Computed values

Within PET-OMat-S (machine-learned potential), CdHgTe₂ (No. 160) is found to have a lowest zone-center optical phonon frequency (negative if imaginary) of 24.17 1/cm.

KNaIn₇ (No. 156) was studied in GGA-PBE, where its density of electronic states g(E) within roughly 0.2 eV on either side of the Fermi level equals 0.473 states/eV per atom.

HfPtS4 (P2/m) (+1.5% biaxial strain in the (100) plane) was studied in r2SCAN+rVV10, where its calculated E_g (direct) equals 1.205 eV.

Experimentally, NaBiS2 (alloy, Fm-3m) has a band gap of 1.4 eV (nanostructure, optical absorption). Within PBE0, NaBiS2 (R-3m) is found to have a calculated E_g (direct) of 2.928 eV.

Ga3P2As (Imm2) (+2.4% uniaxial strain along [001]) was studied in GGA-PBE, where its average electron effective mass equals 0.06 mₑ.

Ru2NiAl (Fm-3m) was studied in SevenNet-l3i5 (machine-learned potential), where its mean atomic volume equals 13 A^3/atom.

MgZnAl₄O₈ (No. 216) was studied in PW91, where its calculated E_g (direct) equals 4.322 eV.

ScCu₂ (No. 139) was studied in GGA-PBEsol, where its mean atomic volume equals 15 A^3/atom.